Simulation summary

According to r²SCAN, MoTa12O33 (C2) has a magnetization M of 0.00 μB/atom.
At the r2SCAN+rVV10 level, VTi2GaO8 (Cmce) shows a shear elastic modulus of 102 GPa and a Young's modulus (Y) of 261 GPa.
At the r²SCAN level, Pd2Fe (I4/mmm) shows a V/N of 14.2 Å³ per atom.
At the r²SCAN level, PbO (Cmcm) shows a V/N of 24.7 Å³ per atom. In the lab, PbO (P4/nmm) shows a volume of 19.68 Å³/atom (77 K, diffraction).
At the r2SCAN+rVV10 level, RhLa5Te4 (C2/m) shows a ΔH_f of -1.61 eV per atom.
At the r²SCAN level, Li3Zr4O2 (P-3m1) shows a magnetization M of 0.00 μB/atom.
At the r2SCAN+rVV10 level, ZnMg2O3 (C2/m) shows a V/N of 9.4 Å³ per atom.
According to r2SCAN+rVV10, Na2ZrAl5Si2 (I4/mmm) has a shear elastic modulus of 30 GPa and a Young's modulus (Y) of 74 GPa.